Calculated properties

According to LDA, NaBiTi$_2$O$_6$ (P4mm, tetragonal) has a computed band gap E$_g$ of 2.3 eV. As measured, Na0.5Bi0.5TiO3 (alloy, R3c) has an optical gap of 3.03 eV (ceramic, direct-gap Tauc extrapolation, UV-visible Tauc plot).
According to PW91, Cs$_2$AgSbBr$_6$ double perovskite (Fm$\bar{3}$m, cubic) has a computed band gap E$_g$ of 0.8 eV. Experimentally, it has a band gap of 1.64 eV (double perovskite, indirect).
According to PBE0, Cd$_5$S$_3$Se$_2$ (R3m, rhombohedral) (biaxial ε$_∥$ = +1%, (0001) plane) has a computed band gap E$_g$ of 2.3 eV.
According to HSEsol, Zr$_4$CAs$_4$ (I4/mmm, tetragonal) has a computed band gap E$_g$ of 0.0 eV.
At the PBEsol level, B$_3$AlN$_4$ (P3m1, trigonal) shows a computed band gap E$_g$ of 3.4 eV.
According to PBEsol, In$_4$GaAl$_2$P$_7$ (R3m, rhombohedral) (uniaxially strained by -2% along [0001]) has a computed band gap E$_g$ of 0.8 eV.
At the AM05 level, YReRu2Si2 (Cmmm) (+2% uniaxial strain along [100]) shows a computed band gap E$_g$ of 0.0 eV.
At the HSE06@PBE level, Zn4Se3Te (Cm) (+2% uniaxial strain along [010]) shows a computed band gap E$_g$ of 1.7 eV.
At the PBEsol level, PtNiSi (F$\bar{4}$3m, cubic) (biaxial ε$_∥$ = +1.5%, (110) plane) shows a computed band gap E$_g$ of 0.0 eV. When unstrained PtNiSi (P-62m) is measured, the band gap is 0 eV (metallic, no gap).
According to r2SCAN+D3(BJ), InS (P6$_3$/mmc, hexagonal) (keeping the InSe lattice) has a computed band gap E$_g$ of 0.8 eV. Measurements on unstrained InS (Pnnm) find a band gap of 1.9 eV (single crystal, 300 K, optical measurements).
According to HSE06@PBE, a two-dimensional (2D) nanosheet of GaS (uniaxially strained in-plane by +1%, normal to a shortest lattice vector, remaining dimensions unchanged) has a computed band gap E$_g$ of 3.1 eV.
According to LDA, Ga2Al3P2As3 (R3m) (+1% uniaxial strain along [1-100]) has a computed band gap E$_g$ of 1.0 eV.
At the PBE0 level, Sn$_3$Ge$_3$Si$_2$ (Pmm2, orthorhombic) shows a computed band gap E$_g$ of 0.0 eV.
According to LDA+SOC, TiRh (P4/mmm) (-3% biaxial strain in the (110) plane, other dimensions held) has a computed band gap E$_g$ of 0.0 eV. Measurements on unstrained TiRh (phase not stated) find a band gap of 0 eV (a metal, no gap).
At the HSE06@PBE level, HfSnO$_4$ (Cmmm, orthorhombic) (+2.4% [001] uniaxial strain, lateral dimensions fixed) shows a computed band gap E$_g$ of 3.9 eV.
According to PBE, TaNbMoC3 (Imm2) has a computed band gap E$_g$ of 0.0 eV.